r2SCANh run on PbSiO3 in Pmmn, on the lattice of PbCO3 finished: strong optical absorption onset E_onset at 10 μm⁻¹ = 4.954 eV, R at 589 nm = 13.59 %, refractive index at 589 nm = 2.168, k at 589 nm = 0.000, refractive index at 193 nm = 2.647, k at 193 nm = 0.870 [experiment: unstrained PbSiO3 (monoclinic): refractive index 1.961 (at 589 nm, single value)]
r²SCAN run on NbIr2Al in Fm-3m finished: ρ = 13.72 g/cm^3, average distance from each atom to its closest neighbor = 2.706 angstrom, lattice parameter a = 6.250 angstrom, average of the 8 shortest interatomic distances from the Ir site = 2.706 angstrom
PBEsol run on CaAuCd3 in No. 107 finished: N(E) within ~0.2 eV of E_F = 0.471 states/eV per atom
PBEsol run on Mg2LuSbO6 in No. 146 finished: m_e* = 0.39 m_0
PBEsol+SOC run on Mo3InO9 in No. 183 finished: magnetic moment per atom = 0.06 μB per atom
CHGNet 0.3.0+D3(BJ) (machine-learned potential) run on C10H24Cu2N4O8 in No. 2 (remark: not the ground state) finished: atomic volume = 8.2 Å^3/atom [experiment: volume 8.57 Å³/atom (123 K, diffraction)]
HISS run on FeCo4Pt in No. 191 finished: computed energy band gap = 0.00 eV
SOGGA run on Zr2ZnAl in No. 123 finished: Debye characteristic temperature from elastic data = 351.8 K
HSE06 run on Rb2O in No. 141 (remark: doubtful: it includes the strain energy of another functional's geometry) finished: enthalpy of formation = -0.69 eV atom⁻¹ [experiment: Rb2O (antifluorite, Fm-3m): formation enthalpy -330 kJ/mol (298 K)]
r²SCAN run on NaInS2 in No. 122 finished: computed smallest valence-to-conduction band gap at the same k-point = 2.539 eV
PBEsol run on V2Fe2Co3 in No. 160, cell parameters taken from Mn2Fe2Co3 finished: average distance from each atom to its closest neighbor = 2.408 angstrom, average of the 12 shortest interatomic distances from the V site = 2.513 angstrom
LC-ωPBE run on CaS2C2O6F6 in R-3 finished: computed energy band gap = 14.29 eV
r2SCAN+D3(BJ) run on C6H10INO2 in No. 2, pressure: 8 GPa finished: computed smallest valence-to-conduction band gap at the same k-point = 4.059 eV
WC run on BaNi4InO7 in No. 216, ↑↑ spin arrangement finished: magnetic moment per atom = 0.69 μB per atom
r2SCAN+D3(BJ) run on C2H3P in No. 36 finished: atomic volume = 13.2 Å^3/atom
r²SCAN run on PtNiCu3Al5 in No. 99 finished: atomic volume = 13.0 Å^3/atom
r2SCAN+rVV10 run on W2Mo2SeTe7 in No. 8, under biaxial strain of +2% in the (100) plane finished: distance from tungsten to the furthest atom in its first coordination sphere = 2.750 angstrom, out-of-plane strain ε_⊥ for the (100) orientation = -1.033 %
GFN1-xTB (tight binding) run on WMo2S2Se4 in No. 8, -3.6% biaxial strain in (001), no Poisson relaxation (remark: doubtful: it relaxed to a cell whose proportions differ from the given one's by over 8%) finished: computed energy band gap = 1.04 eV
LDA run on Sc4MnPd2Zn in No. 166 (remark: doubtful: it includes the strain energy of another functional's geometry) finished: enthalpy of formation = -0.49 eV atom⁻¹
rev-vdW-DF2 run on InSb2Se4 in No. 8, chemically ordered, Cm finished: computed energy band gap = 0.00 eV
PBEsol run on NbV2P in No. 63 finished: atomic volume = 13.8 Å^3/atom
r²SCAN run on Ti5TaSb2 in No. 115 finished: atomic volume = 17.8 Å^3/atom
PET-OMAD-S (machine-learned potential) run on Nb4CoPt3Al4 in No. 6, ε_[010] = -2.4%, uniaxial finished: atomic volume = 15.2 Å^3/atom
HSE06 run on UCuP2 in No. 129 finished: N(E) within ~0.2 eV of E_F = 0.257 states/eV per atom, spin polarization P close to the Fermi level = 29.91 %, maximum local spin moment = 1.869 Bohr magnetons
PBEsol run on HfWO5 in No. 6 finished: enthalpy of formation = -2.69 eV atom⁻¹
HSE06 run on Sn4Pb2STe5 in No. 156 finished: computed energy band gap = 0.43 eV
PET-OMAD-S (machine-learned potential) run on Pd8Sn2Bi in No. 12, ε_[100] = -1.6%, uniaxial finished: atomic volume = 16.4 Å^3/atom
r²SCAN run on Au5Al3 in No. 123 finished: lattice parameter a = 3.400 angstrom, cell length c = 11.36 angstrom, ρ = 13.47 g/cm^3, average distance from each atom to its closest neighbor = 2.719 angstrom
rVV10 run on CFN in No. 44, pressure: 3 GPa finished: m_e* = 0.80 m_0
PET-OMat-S (machine-learned potential) run on Ga6PAs5 in Cm, -1% biaxial strain in the (010) plane finished: atomic volume = 23.0 Å^3/atom
rev-vdW-DF2 run on MnSeSN3Cl2 in No. 2 finished: reciprocal of the direction-averaged inverse hole effective mass = 1.908 m_0, maximum local spin moment = 2.059 Bohr magnetons
vdW-DF-cx run on Sc4PbAsTe2 in No. 10 finished: enthalpy of formation = -1.07 eV atom⁻¹